DFT results

SnGe4SeTe4(11-20) surface [R3m], 6.3 Å thick layer by HSE03 → calculated band gap 0.91 eV
MgZn4S5, (11-20) film, about 8 Å thick (on the ordered crystal's own axes), with Te for the outermost S by HSE06@PBE → calculated band gap 3.12 eV
SnGe2O6 [C2/c], (001) surface, 10.6 Å film by HSE06@PBE → calculated band gap 2.90 eV
Sr2Ca2SnGe [Pmn2_1] by revTPSS → calculated band gap 0.34 eV
SnPt2Se6 [C2/m], 2D form, layer number N = 1 by PBE+D3(BJ) → calculated band gap 1.00 eV
MoSn2(0001) surface [P6_222], 9.9 Å thick layer by PBEsol → calculated band gap 0.00 eV
beta-GaS [P6_3/mmc], 2D form, layer number N = 1 by HSE06@PBE → calculated band gap 3.32 eV; vs measured: GaS (2H hexagonal, P63/mmc): band gap = 2.7 eV (few layers, 5 layers, spectroscopic imaging ellipsometry)
Bi2Te2S, sheet by HSE06 → calculated band gap 1.53 eV
YNbO4 [P2_1] by HSE06 → calculated band gap 4.07 eV; vs measured: YNbO4 (C2/c): optical gap = 4.3 eV (luminescence excitation spectrum)
Bi2Te3 [R-3m], 2D form, layer number N = 1 by LDA → calculated band gap 0.98 eV; vs measured: Bi2Te3 (rhombohedral tetradymite, R-3m): band gap = 0.14 eV (film, 10 layers, 300 K, ARPES)
Sc3Ga2Al3N8 [Pm] by HSE06 → calculated band gap 4.07 eV
Mg2CdZnO4 [Cm], (010) surface, 6.7 Å film by HSE06 → calculated band gap 3.21 eV
B3P2N [Cmcm], 2D form, 2 layers thick by LDA → calculated band gap 0.18 eV
W3MoSe4TeS3 [Pm] by HSEsol → calculated band gap 1.17 eV
Al3Ag [Pm-3m], (111) surface, 9.3 Å film by PBE → calculated band gap 0.00 eV
Ti2GeSi3(100) surface [C2], 4.2 Å thick layer by PBE → calculated band gap 0.00 eV
SiGeO4(010) surface [Cmmm], 9.3 Å thick layer by LAK → calculated band gap 2.51 eV
Ge2N2O [Cmc21] by HSE06@PBE → calculated band gap 3.84 eV
Ni3Sn4(110) surface [C2/m], 7.8 Å thick layer by LDA → calculated band gap 0.00 eV; vs measured: bulk Ni3Sn4 (C2/m): band gap = 0 eV (metallic, no gap)
HfTiO4(001) surface [P2_1], 10.2 Å thick layer by PBEsol → calculated band gap 2.49 eV; vs measured: HfTiO4 (orthorhombic, Pbcn): optical gap = 3.42 eV (nanostructure, nanocrystalline sputtered film, allowed indirect transition, optical transmission)
GeSiN2O(100) surface [P2_1], 19.3 Å thick layer by PBE0@PBE → calculated band gap 5.17 eV
alpha-quartz SiO2(0001) surface, 5.5 Å thick layer by r2SCAN+D4 → calculated band gap 4.22 eV; vs measured: bulk SiO2 (α-quartz, P3121): band gap = 8.9 eV
C54 TiGe2(010) surface [Fddd], 10.7 Å thick layer by r2SCAN → calculated band gap 0.00 eV; vs measured: bulk TiGe2 (Fddd): band gap = 0 eV (metallic, no gap)
CaCl2-type CaBr2 [Pnnm] by GW (G0W0 from PBE) → calculated band gap 6.84 eV